Q: What does EAM (force field) give for Pd5Cu3 (P4/mmm)?
A: The volume is 14 Å³ per atom.

Q: What does r²SCAN give for tetragonal Li₂CN₂ (I4/mmm, tetragonal)?
A: The volume is 12 Å³ per atom.
As measured, it has a volume of 11.78 Å³/atom (diffraction).

Q: What does SevenNet-0 (machine-learned potential) give for rhombohedral Ru₃AlCo₃ (R3m, rhombohedral) (under uniaxial strain of -1.2% in the [0001] direction) (remark: not the ground state)?
A: The volume is 13 Å³ per atom.

Q: What does PET-OMat-S (machine-learned potential) give for tetragonal Hf₃Ga₂ (P4/mbm, tetragonal)?
A: The volume is 19 Å³ per atom.

Task: estimate the r²SCAN result for monoclinic Ag₃InP₂O₈ (C2/m, monoclinic).
Answer: volume 13 Å³ per atom

Q: What does GGA-PBEsol give for rhombohedral Mg₇S₂Se₂Te₃ (R3m, rhombohedral) ((112̄0) in-plane biaxial strain of -1.5%)?
A: The volume is 28 Å³ per atom.

Task: estimate the GGA-PBEsol result for PdCo6 (C2/m).
Answer: volume 11 Å³ per atom

Task: estimate the r²SCAN result for D019 Fe₃Ge (under uniaxial strain of +1.2% in the [0001] direction).
Answer: volume 12 Å³ per atom
Measurements on unstrained Fe3Ge (P63/mmc) find a volume of 12.21 Å³/atom (diffraction).

Q: What does PET-OMat-S (machine-learned potential) give for cubic Mn₆FeInO₂ (Fm3̄m, cubic)?
A: The volume is 17 Å³ per atom.

Task: estimate the r²SCAN result for tetragonal KAu₂PO₄ (I4̄2m, tetragonal).
Answer: volume 15 Å³ per atom

Q: What does r²SCAN give for Zn2In2GaGe (P1)?
A: The volume is 20 Å³ per atom.

Q: What does GGA-PBEsol give for monoclinic CoPt₃ (C2/m, monoclinic) (parallel spins)?
A: The volume is 14 Å³ per atom.
When CoPt3 (Pm-3m) is measured, the volume is 14.06 Å³/atom (diffraction).

Task: estimate the PET-OMat-S (machine-learned potential) result for orthorhombic Au₆CdAs (Pmm2, orthorhombic).
Answer: volume 19 Å³ per atom

Q: What does GGA-PBEsol give for hexagonal Ir₃GaGe₂ (P6/mmm, hexagonal)?
A: The volume is 17 Å³ per atom.

Task: estimate the GGA-PBEsol result for rhombohedral ScAuSe₂ (R3̄m, rhombohedral).
Answer: volume 21 Å³ per atom

Task: estimate the r²SCAN result for tetragonal Cu₅PtNi₂ (I4/mmm, tetragonal).
Answer: volume 12 Å³ per atom

Q: What does r2SCAN+D3(BJ) give for rhombohedral Sc₂S₃ (R3̄m, rhombohedral)?
A: The volume is 22 Å³ per atom.

Task: estimate the GGA-PBEsol result for hexagonal Co₁₀CuPd (P6̄m2, hexagonal).
Answer: volume 11 Å³ per atom

Task: estimate the HSE result for LaKF4 (P4/mmm).
Answer: volume 17 Å³ per atom

Task: estimate the HSE06+D3 result for hexagonal Kr (P6₃/mmc, hexagonal).
Answer: volume 56 Å³ per atom

Task: estimate the SevenNet-0 (machine-learned potential) result for rhombohedral Ti₄NbC₃N₂ (R3̄m, rhombohedral).
Answer: volume 10 Å³ per atom

Q: What does DFT-LDA give for RbN3 (R-3m)?
A: The volume is 21 Å³ per atom.

Task: estimate the revTPSS result for monoclinic Sr₂SnF₈ (C2/m, monoclinic).
Answer: volume 16 Å³ per atom

Task: estimate the HSE result for rhombohedral Sr₄Te₃ (R3̄m, rhombohedral) (under uniaxial strain of -0.8% in the [11̄00] direction).
Answer: volume 41 Å³ per atom